- BaMgSbH (space group P4/nmm): r2SCAN computed EP at the smallest direct gap 0.00 eV, computed absorption onset offset E_onset − Eg 0.46 eV
- Cs2Mg2W3O12 (space group P213): r2SCAN static εr 6.7
- KNa2Nb3O9 (space group P3c1): r2SCAN electronic contribution to the dielectric constant from r2SCAN 4.90
- CaAlSiH (space group P4/nmm): PBEsol formation energy -0.43 eV/atom
- BiSbF6 (space group Pm): r2SCAN high-frequency dielectric constant 3.02, lowest optical phonon frequency at Γ 62 cm⁻¹, highest Γ-point phonon frequency including LO–TO splitting 574 cm⁻¹, average frequency of the IR-active modes 107 cm⁻¹
- SnI4 (space group P-43m): r²SCAN+rVV10 D_calc 4.62 g cm⁻³, formation energy ΔEcp relative to the most competing phases 31 meV atom⁻¹, cohesive energy per atom 2.23 eV/atom [measured: SnI4 (Pa-3): density 4.46 g/cm³ (288 to 298 K), cohesive energy 1.91 eV per atom (heats of formation)]
- Nb2Pd3Se8 (space group Pbam): HSE06 computed energy gap 1.01 eV
- CaTh3As4 (space group Pm-3m): PBEsol resistivity of a square wire of width 8 nm at 300 K 28.8 micro-ohm cm
- Cu3VO4 (space group I-42m): HSE06 computed Eg (direct) 2.00 eV [measured: optical gap 1.17 eV (roughly, at an unstated temperature, by diffuse reflectance, on a powder)]
- CsMg2Bi2 (space group I4/mmm), wavelength: 1550, thickness: 10: r2SCAN smallest principal plasma frequency ħω_p 1.98 eV, photon-energy span of the optically clear window above the lowest-lying plasmon mode 0.00 eV, reflectance at 1550 nm 27 %, localized surface plasmon resonance quality factor −ε1/ε2 at 1550 nm 0.00, perceptual lightness L* 60, redness (a*) 10
- TlScSe2 (space group R-3m), temperature: 600, bands: hse06, carriers: electrons, doping: 19: derived from strained cells' stresses (r²SCAN+rVV10) vL 3.7 km s⁻¹
- Sc2NiPd (space group Fm-3m): r2SCAN flat-surface solar absorptance 39 %, localized surface plasmon resonance quality factor −ε1/ε2 at 800 nm 1.18, reflectance at 800 nm 69 %, light transmittance τv of a layer of thickness 10 nm under daylight illumination 49 %
- NiBi3 (space group Pnma): r2SCAN transport spin polarization (negative if minority spins dominate) 0.0 %, lowest Drude plasma frequency in any crystal direction 2.09 eV, free-carrier plasma frequency along the direction where it is highest 4.40 eV, ρλ product 23.5 10⁻¹⁶ Ω m², resistivity–mean free path product along the most favorable axis 12.9 10⁻¹⁶ Ω m², ρλ figure of merit along the least favorable axis 45.6 10⁻¹⁶ Ω m²
- BiPtSe (space group P3m1): r²SCAN+rVV10 net magnetization 0.00 μB/atom
- CaCu4Al (space group Cmmm): r2SCAN electron-phonon resistivity at 300 K 8.4 micro-ohm cm
- Ni2ScSbO6 (space group R3): r²SCAN+U formation energy -2.09 eV/atom